Simulation summary

Task: estimate the LDA result for intermetallic MoPt₂Al [P4/mmm, tetragonal].
Answer: density of electronic states g(E) within roughly 0.2 eV on either side of the Fermi level 0.738 states/eV per atom and average Fermi velocity 4.258 10⁵ m/s

Task: estimate the HISS result for MoPt2-type WPt₂ (at 4 gigapascals).
Answer: density of electronic states g(E) within roughly 0.2 eV on either side of the Fermi level 0.393 states/eV per atom and average Fermi velocity 7.387 10⁵ m/s

Q: What does r2SCAN give for C1 Hf2 Te1 [R3̄m, rhombohedral]?
A: The density of electronic states g(E) within roughly 0.2 eV on either side of the Fermi level is 0.305 states/eV per atom, the average Fermi velocity is 3.807 10⁵ m/s, the direction-averaged Drude plasma frequency is 2.912 eV, the intraband plasma frequency ωp (E ∥ ab) is 3.354 eV and the ρ0λ within the basal plane is 21.62 10⁻¹⁶ Ω m².

Task: estimate the WC result for TiMoSi3C5 [P3m1] (+1% biaxial strain in the (0001) plane).
Answer: density of electronic states g(E) within roughly 0.2 eV on either side of the Fermi level 0.304 states/eV per atom

Q: What does PBEsol give for intermetallic Ti₂MoAl₅ [Pmmm, orthorhombic]?
A: The density of electronic states g(E) within roughly 0.2 eV on either side of the Fermi level is 0.642 states/eV per atom, the shear modulus (VRH average) is 72.75 GPa, the modulus of elasticity (Hill average) is 183.8 GPa, the Hill-averaged Poisson ratio is 0.264, the longitudinal wave speed cL in a polycrystal is 7.160 km s⁻¹ and the transverse elastic wave velocity in the polycrystal is 4.057 km s⁻¹.

Q: What does PBEsol give for D019 Fe₃Sn [P6₃/mmc, hexagonal]?
A: The density of electronic states g(E) within roughly 0.2 eV on either side of the Fermi level is 0.643 states/eV per atom, the spin polarisation near the Fermi level is -8.09 % and the largest on-site spin moment is 2.240 Bohr magnetons.
Measurements on Fe3Sn (P63/mmc) find an ordered moment of 2.27 μB (single crystal, for Fe, 2 K, SQUID saturation magnetisation per Fe).

Q: What does HSE06 give for Cu3GeN [Pm-3m]?
A: The density of electronic states g(E) within roughly 0.2 eV on either side of the Fermi level is 0.295 states/eV per atom.

Task: estimate the PBEsol result for ordered LaP₀.₂₅As₀.₂₅Sb₀.₅ [P2/m, monoclinic] (uniaxial [001] strain of +1%, laterally clamped).
Answer: density of electronic states g(E) within roughly 0.2 eV on either side of the Fermi level 0.150 states/eV per atom, E(ε) − E(0) 1.069 meV/atom and σ (uniaxial, tension positive) 1.096 GPa

Q: What does rSCAN give for WC-type TaC?
A: The density of electronic states g(E) within roughly 0.2 eV on either side of the Fermi level is 0.799 states/eV per atom and the average Fermi velocity is 3.752 10⁵ m/s.

Q: What does MS-B86bl give for TiFeIrZn [F-43m]?
A: The density of electronic states g(E) within roughly 0.2 eV on either side of the Fermi level is 0.841 states/eV per atom, the average Fermi velocity is 2.075 10⁵ m/s, the spin polarisation near the Fermi level is -79.26 % and the largest on-site spin moment is 1.461 Bohr magnetons.

Task: estimate the HSE06 result for the lithium zirconium selenide LiZrSe₂ [P3̄m1, trigonal] (uniaxial [0001] strain of +1.5%, laterally clamped).
Answer: density of electronic states g(E) within roughly 0.2 eV on either side of the Fermi level 0.354 states/eV per atom, average Fermi velocity 5.912 10⁵ m/s, E(ε) − E(0) 1.296 meV/atom and σ (uniaxial, tension positive) 1.350 GPa

Task: estimate the HSE06 result for the zirconium indium nitride Zr₂In₂N [R3̄m, rhombohedral].
Answer: density of electronic states g(E) within roughly 0.2 eV on either side of the Fermi level 0.368 states/eV per atom